When MoCo3 (Pm-3m) is calculated with EAM (force field) (remark: without LO-TO splitting), the highest-frequency Γ mode without LO–TO splitting is 289 1/cm.
When Mo2AlInO8 (P-3m1) (ε_biax = +1% in the (0001) plane, all other strains zero) is calculated with TPSS, the theoretical energy gap is 3.4 eV.
When Al10MoNb (P312) is calculated with PET-OMat-S (machine-learned potential), the incompressibility is 110 GPa.
We ran DFT (PBEsol) on Cd6S5Se (C2/m) (remark: without LO-TO splitting) and found that its highest-frequency Γ mode without LO–TO splitting is 261 1/cm.
We ran r2SCAN meta-GGA on CdMgSe2 (P-4m2) (fixed MgCdS2 cell) (remark: without LO-TO splitting) and found that its highest-frequency Γ mode without LO–TO splitting is 360 1/cm.
We ran HSE06 hybrid DFT on MoTiC (R-3m) (fixed TiNbC cell) and found that its theoretical energy gap is 0.0 eV.
When Sn3Ge3Se2Te4 (Cm) (at a pressure of 4.5 GPa) is calculated with r2SCAN+rVV10, the V/N is 26 A^3/atom.
When Ni4CaO8 (R-3m) (ε_biax = +1.5% in the (0001) plane, all other strains zero) is calculated with DFT-LDA, the magnetic moment is 0.1 μB per atom.
When CaSr2Ba2O5 (Cm) is calculated with r2SCAN meta-GGA (remark: doubtful: the cell and its end members may not have kept one structure), the formation energy referenced to the I4/m phases of Sr4CaO5 and Ba4CaO5 is 23.58 meV/atom.
We ran r2SCAN meta-GGA on InAgMg2Se4 (I-42m) (at a pressure of 4 GPa) and found that its static dielectric constant is 8.
We ran r2SCAN meta-GGA on Mg2SnSiN4 (I-42m) (at 2 GPa) and found that its lattice parameter along the a axis is 4.494 Å, its lattice constant c is 9.441 Å, its calculated density is 4.379 g/cm³, its average nearest-neighbour interatomic distance is 1.874 Å, its min. N–1NN distance is 1.761 Å and its maximum distance from N to its first-shell neighbors is 1.761 Å.
We ran HSEsol on Pd3Ti2 (C2/m) and found that its D(E) averaged from about 0.2 eV below to about 0.2 eV above E_F is 0.475 states/eV per atom.
When Zn2SeTe (R3m) is calculated with r2SCAN meta-GGA, the V/N is 26 A^3/atom.
We ran PET-OMAD-S (machine-learned potential) on Al6Ir2CoTi3 (Cmmm) (at a pressure of 15 GPa) (remark: without LO-TO splitting) and found that its highest-frequency Γ mode without LO–TO splitting is 403 1/cm.
We ran r2SCAN+SOC on ThSrF6 (Fm-3m) and found that its heat of formation is -4.3 eV/atom.
We ran PET-MAD-S 1.6 (machine-learned potential) on Zn3Au3Mg2 (Amm2) and found that its V/N is 17 A^3/atom.
We ran optB88-vdW on MgCaSe2 (R3m) (remark: doubtful: it includes the strain energy of another functional's geometry) and found that its heat of formation is -1.6 eV/atom.
We ran DFT (PBEsol) on Mg3AsCl3 (Pm-3m) (remark: doubtful) and found that its directionally averaged hole effective mass (harmonic mean) is 0.607 m0.
When AlHCl (I4/mmm) is calculated with HSE06+BSE, the lowest direct exciton binding energy is 0.734 eV and the E_opt (first bright exciton) is 2.656 eV.
When ε-MoO3 (+1.5% equibiaxial strain in (001)) is calculated with HISS, the theoretical minimum direct energy gap is 5.096 eV. In the lab, MoO3 (orthorhombic alpha-MoO3, Pnma) shows a smallest direct gap of 3.2 eV (nanostructure, diffuse reflectance spectroscopy).
When AlWS4 (C2/m) is calculated with rev-vdW-DF2, the V/N is 18 A^3/atom.
When BeHgMg2S4 (R3m) is calculated with DFT (PBEsol) (remark: without LO-TO splitting), the highest-frequency Γ mode without LO–TO splitting is 592 1/cm.
When Al2AuPd3Mg4 (C2) is calculated with LAK (remark: doubtful: it includes the strain energy of another functional's geometry), the heat of formation is -0.5 eV/atom.
When ZnCo2Nb (Fm-3m) is calculated with N12, the lowest zone-center optical phonon frequency (negative if imaginary) is 204.8 1/cm.